Computed values

Task: estimate the PBEsol+DMFT result for tetragonal ClNiO$_3$Sr$_2$ (P4/nmm).
Answer: computed band gap 0.0 eV

Q: What does MVS give for tetragonal AgAlHfPd (P4$_2$/mmc)?
A: The computed band gap is 0.0 eV.

Task: estimate the HSE06 result for hexagonal AsCsNaRb (P6$_3$mc) (2 GPa).
Answer: computed band gap 1.0 eV

Q: What does HSE06 give for orthorhombic B$_3$Co$_6$GeHf$_3$Si$_2$ (Fmm2) ((001) in-plane biaxial strain of -2.25%)?
A: The computed band gap is 0.0 eV.

Q: What does EV93 give for trigonal FeMn (P-3m1)?
A: The computed band gap is 0.0 eV.

Task: estimate the HSE06 result for orthorhombic CoSe$_5$Ta (Cmcm) (uniaxial strain ε = +0.75% along [100]).
Answer: computed band gap 0.0 eV

Task: estimate the HSE06+D3 result for W3S2Se4 (P3m1).
Answer: computed band gap 1.2 eV

Task: estimate the r²SCAN result for rhombohedral Nb$_2$Ta$_2$W$_3$ (R-3m).
Answer: computed band gap 0.0 eV

Task: estimate the r²SCAN result for tetragonal PbS$_2$Zn (I-42d).
Answer: computed band gap 1.5 eV

Q: What does rev-vdW-DF2 give for FeC6Sn2N6 (P-3)?
A: The computed band gap is 3.4 eV.

Task: estimate the rev-vdW-DF2+U result for cubic Cr$_5$O$_{12}$Y$_3$ (Ia-3d).
Answer: computed band gap 1.1 eV

Task: estimate the HSE06 result for ZrTiO4 (P-421m) (+2% uniaxial strain along [001]).
Answer: computed band gap 3.9 eV
In the lab, unstrained ZrTiO4 (alloy, Pbcn) shows a band gap of 3.65 eV (diffuse reflectance at room temperature).

Task: estimate the LDA+SOC result for tetragonal O$_4$Ru (I-42m).
Answer: computed band gap 2.5 eV

Task: estimate the PBEsol result for orthorhombic Ca$_2$Cd$_3$LaPdPt$_2$ (Amm2).
Answer: computed band gap 0.0 eV

Q: What does GW (G0W0 from r²SCAN) give for triclinic C$_{14}$H$_{12}$O$_8$S$_4$ (P-1) (uniaxial strain ε = +1.2% along [100])?
A: The computed band gap is 2.9 eV.

Task: estimate the M06-SX result for Pd6Si (P4/mmm).
Answer: computed band gap 0.0 eV

Task: estimate the HSE06+D3(BJ) result for C11H17NO3 (P1).
Answer: computed band gap 5.7 eV

Task: estimate the GW (G0W0 from HSE06) result for tetragonal AuGaSe$_4$Sn (I-4).
Answer: computed band gap 1.6 eV

Q: What does PBEsol give for orthorhombic Co$_6$NbSi$_5$ (Cmmm) (6 GPa)?
A: The computed band gap is 0.0 eV.

Task: estimate the SG4 result for monoclinic Ni$_3$Si$_4$ (C2/m) (+2.4% biaxial (010) strain at constant perpendicular cell length).
Answer: computed band gap 0.0 eV

Task: estimate the GLLB-SC result for orthorhombic STe$_5$Zn$_6$ (I222).
Answer: computed band gap 0.9 eV

Q: What does PBEsol+D3 give for tetragonal BaCa$_4$Sr$_4$ (I4/mmm)?
A: The computed band gap is 0.0 eV.

Task: estimate the HSE06 result for orthorhombic CSe$_2$ (Cmce).
Answer: computed band gap 2.6 eV

Task: estimate the HSE06+D3(BJ) result for monoclinic AsSb (C2/m).
Answer: computed band gap 0.0 eV
In the lab, AsSb (R3m) shows a band gap of 0 eV (metallic, no gap).